Na3LiI4 (P-43m), neutral Cu interstitial, 32-atom cell, from the pure elements; PET-OMat-S (machine-learned potential); E_f 1.9 eV
Bi₅SbTe₉ (Cm, No. 8), neutral Bi_{Te} defect (site 3 of 6), 30-atom simulation cell, with respect to the elemental phases; PBE+D3(BJ); E_f 0.7 eV
Ba₃TiMoO₈ (R3m, No. 160), neutral V_{Ba} defect (6-fold site), supercell of 26 atoms; revPBE; total magnetization of the cell 2 Bohr magnetons; maximum spin magnetic moment on a single atom 0.482 Bohr magnetons
rhombohedral LaAlO3 (R-3c), N substituting for O, 16.7% N; DFT (LDA); total magnetization of the cell 1 Bohr magnetons; maximum spin magnetic moment on a single atom 0.527 Bohr magnetons
B1 LiCl; DFT (PBEsol); a-axis length 5.061 angstrom; calculated density 2.172 g/cm3; mean nearest-neighbour (NN) spacing 2.530 angstrom; average nearest-neighbor distance around Cl (CN = 6) 2.530 angstrom; vs experiment: a = 5.13 Å (cF8), density 2.068 g/cm³ (rock salt, 295 K, X-ray density)
(11-20) Si₃C surface (R3m, No. 160), film 13.2 angstroms in thickness; DFT (PBEsol); specific surface energy 0.9 J m-2
WMoS2Se2, Bi substituting for Se (next to 1 Mo and 2 W) in a sheet, 1 in 12; DFT (PBE) (remark: doubtful); electron affinity χ 5.6 eV
Sn4S5Se3 (P3m1), neutral Se-on-Sn antisite (site 2 of 4), 36-atom cell, from the pure elements; PBE+D3(BJ); E_f 1.7 eV
cubic BaZrO3 (Pm-3m); DFT (PBEsol); longitudinal sound velocity v_l (polycrystalline) 6.853 km/s; polycrystalline transverse sound velocity 3.965 km/s; Debye temperature from elastic constants 535.5 K; vs experiment: Debye temperature 544 K (from elastic constants, ultrasonic pulse echo)
Sn2S3Se (C2/m), sheet, 2 layers; r2SCAN+D3(BJ) (remark: doubtful); CBM effective mass 0.37 m₀
(0001) Ru₃Ga surface (P6₃/mmc, No. 194), film 6.5 angstroms in thickness; DFT (PBE) (remark: doubtful: it includes the strain energy of another functional's geometry); specific surface energy 1.5 J m-2
Ti₂ZrSnO₈ (I-4, No. 82); PBE+U (remark: doubtful: it includes the strain energy of another functional's geometry); formation energy referenced to the I41/a phases of TiZrO₄ and TiSnO₄ 1.688 meV atom⁻¹
IrCoAl₂ (P4/mmm, No. 123), neutral Ir_{Al} defect, supercell of 32 atoms; DFT (PBEsol); N(E) within ~0.4 eV of E_F 0.465 states/eV per atom; spin polarization around the Fermi energy -1.04 %; total magnetization of the cell 3.215 Bohr magnetons; maximum spin magnetic moment on a single atom 0.516 Bohr magnetons
B2 SrCd; DFT (PBE); a-axis length 4.068 angstrom; calculated density 4.934 g/cm3; mean nearest-neighbour (NN) spacing 3.523 angstrom; average nearest-neighbor distance around Sr (CN = 8) 3.523 angstrom; vs experiment: a = 4.011 Å (CsCl type)
Hf₂SSe₂Te (P3m1, No. 156), Sb_{Te} defect, 1 out of 4; DFT (LDA); N(E) within ~0.4 eV of E_F 0.503 states/eV per atom
In₃GaSe₃S (P3m1, No. 156), Cd_{Ga} defect, 1 out of 4; PBE+D3(BJ); a-axis length 3.964 angstrom; c-axis length 16.09 angstrom; average of the 4 shortest interatomic distances from the doping site 2.671 angstrom; volumetric strain based on volume per atom 0.501 %
In₂GaAlO₆ (P-6m2, No. 187), neutral V_{O} defect (next to 3 Ga), 30-atom simulation cell, with respect to the elemental phases; PBE+D3(BJ) (remark: doubtful: it includes the strain energy of another functional's geometry); E_f 4.2 eV
(11-20) PtSeTe surface (P3m1, No. 156), film 9.8 angstroms in thickness; PW91; electron work function 4.7 eV
Ni₂CuSn (Amm2, No. 38), Pb_{Sn} defect (site 1 of 2), 1 out of 8; DFT (PBE); energy of substitution 1.2 eV
CaBiS₂F (P4/nmm, No. 129), 2D form, layer number N = 1; PBE+D3(BJ); CBM effective mass 0.11 m₀
Li₂PbGeS₄ (I-42m, No. 121), Ga_{Ge} defect, 1 out of 4; DFT (r2SCAN); a-axis length 6.461 angstrom; c-axis length 8.022 angstrom; volumetric strain based on volume per atom 0.195 %
InGa₅As₆ (P3m1, No. 156); GFN1-xTB (tight binding); average volume per atom 24 Å³ per atom
SiO₂, (110)-oriented film, around 11 Å in thickness; DFT (PBEsol); ionization potential 8.2 eV
As₄S₄TeSe (Imm2, No. 44); rev-vdW-DF2; formation energy 0.0 eV/atom